DFT results

formula & space group & case & theory & remark & highest-frequency Γ mode without LO–TO splitting [cm-1] & measured \\
\hline
HgZnTe$_2$ & I$\bar{4}$2d & - & r2SCAN & without LO-TO splitting & 178 & - \\
rock-salt TiC & Fm$\bar{3}$m & [110] axis strained uniaxially by +1% & PBEsol & without LO-TO splitting & 544 & - \\
alpha-Si$_3$N$_4$ & - & +3% equibiaxial strain in (11$\bar{2}$0) & r2SCAN & without LO-TO splitting & 999 & unstrained Si3N4 (P31c): highest zone-centre phonon = 1034 cm⁻¹ (powder, Raman spectroscopy at room temperature) \\
MoRh & P4/mmm & - & r2SCAN & without LO-TO splitting & 187 & - \\
BaAg$_2$HfSe$_3$S & P1 & - & r2SCAN & without LO-TO splitting & 351 & - \\
ZnPd$_2$Cu & Fm$\bar{3}$m & +0.8% equibiaxial strain in (110) & HSE06 & without LO-TO splitting & 207 & - \\
ScNb$_2$Al & P4/mmm & - & BEEF-vdW & without LO-TO splitting & 334 & - \\
Cd$_2$SSe & I4$_1$/amd & P = 2 GPa & PET-MAD-S 1.6 (machine-learned potential) & without LO-TO splitting & 262 & - \\
ScAgZnAl & F$\bar{4}$3m & - & r2SCAN & without LO-TO splitting & 243 & - \\
Pt$_6$SnSb & Fm$\bar{3}$m & - & PBEsol & without LO-TO splitting & 175 & - \\
PSeCl & R3m & - & rev-vdW-DF2 & without LO-TO splitting & 385 & - \\
MoSSe & P21/m & on the lattice of ZrSSe & rVV10 & without LO-TO splitting & 360 & MoSSe (P3m1): highest zone-centre phonon = 442 cm⁻¹ (film, 1 layer, 10 K, Raman) \\